Computed values

Hg3 Se1 Te4 Zn2 (R3m, rhombohedral); PET-OMAD-S+D3(BJ) (machine-learned potential); volume: 29.6 Å^3/atom
ordered Hf0.5Ti0.5S2 (Cmmm, orthorhombic), using the HfTiSe4 cell parameters; TPSS; calculated band gap Eg: 0.32 eV
MgCdS2 (R-3m), -2.4% uniaxial strain along [11-20], other dimensions held; HSE06@PBE; calculated band gap Eg: 2.27 eV
Si (Ia-3, cubic); WC; volume: 18.1 Å^3/atom; vs measured: volume = 18.26 Å³/atom (diffraction)
CaTa2O6 (calcium tantalum oxide) (P42/mnm, tetragonal), +2.4% (100) biaxial strain, out-of-plane dimension fixed; DFT (PBE); average of the two in-plane principal stresses (tension taken as positive): 8.984 GPa
NaAlSi (sodium aluminum silicide) (P4/nmm, tetragonal), (110) biaxial strain, ε = +1%; DFT (PBE); cell parameter a: 4.139 Å; length of lattice vector c: 7.422 Å; theoretical density: 2.039 g/cc; average distance from each atom to its closest neighbor: 2.761 Å; smallest first-neighbour distance of silicon: 2.579 Å; d_max from Si to its first coordination shell: 2.579 Å; vs measured: unstrained NaAlSi (P4/nmm): a = 4.119, c = 7.362 Å (polycrystal)
As1 Br1 Mn1 Ni1 (P3m1, trigonal), under 16 GPa pressure; DFT (PBEsol); cell parameter a: 3.342 Å; length of lattice vector c: 5.889 Å; theoretical density: 7.828 g/cc; average distance from each atom to its closest neighbor: 2.368 Å; smallest first-neighbour distance of nickel: 2.288 Å; d_max from Ni to its first coordination shell: 2.589 Å
HfWTi2O8 (hafnium tungsten titanium oxide) (Pm, monoclinic), (001) biaxial strain, ε = -0.5%; LAK; calculated band gap Eg: 0.00 eV
BaTaO3 (barium tantalum oxide) (P63/mmc, hexagonal); DFT (PBEsol); theoretical density: 8.448 g/cc; average distance from each atom to its closest neighbor: 2.225 Å; cell parameter a: 5.942 Å; length of lattice vector c: 9.420 Å; average distance from the Ta site to its 6 nearest neighbors: 2.053 Å
rock-salt ZrN (Fm-3m); PW91; stiffness matrix element C44: 119.5 GPa; Poisson's ratio from the Hill-averaged bulk and shear moduli: 0.250; polycrystalline longitudinal elastic wave velocity vl: 7.929 km/s; speed of sound (shear waves, polycrystal): 4.577 km/s; θD from elastic constants: 658.0 K; vs measured: C44 = 138 GPa (rock salt), Poisson's ratio = 0.25, Debye temperature = 515 K (calorimetric, heat capacity)
Mg2InAl3O8 (Cm), -1.6% biaxial strain in the (100) plane; DFT (PBEsol); d_max from Al to its first coordination shell: 2.022 Å; ε⊥ (normal to the (100) plane): 1.257 %
Cd3Zn3Se2Te4 (P3m1), +2% uniaxial strain along [1-100]; DFT (PBE); volume: 30.7 Å^3/atom
WMoCu3Al3 intermetallic (Pmm2, orthorhombic); DFT (PBE); cell parameter a: 3.700 Å; b-axis length: 3.702 Å; length of lattice vector c: 8.228 Å; theoretical density: 8.124 g/cc; average distance from each atom to its closest neighbor: 2.617 Å; smallest first-neighbour distance of aluminum: 2.617 Å
rhombohedral BaTiO3 (R3m), -3% biaxial strain in the (0001) plane; DFT (PBE); me*: 1.17 m0; vs measured: unstrained BaTiO3 (P4mm): electron mass = 6.5 m_e
Hf3 N8 Si3 (R3, rhombohedral); HSE06@PBE; calculated band gap Eg: 4.13 eV
TaVS5 (tantalum vanadium sulfide) (I4mm, tetragonal), under 0.5 GPa pressure; DFT (PBE); relative change in volume ΔV/V0: -0.954 %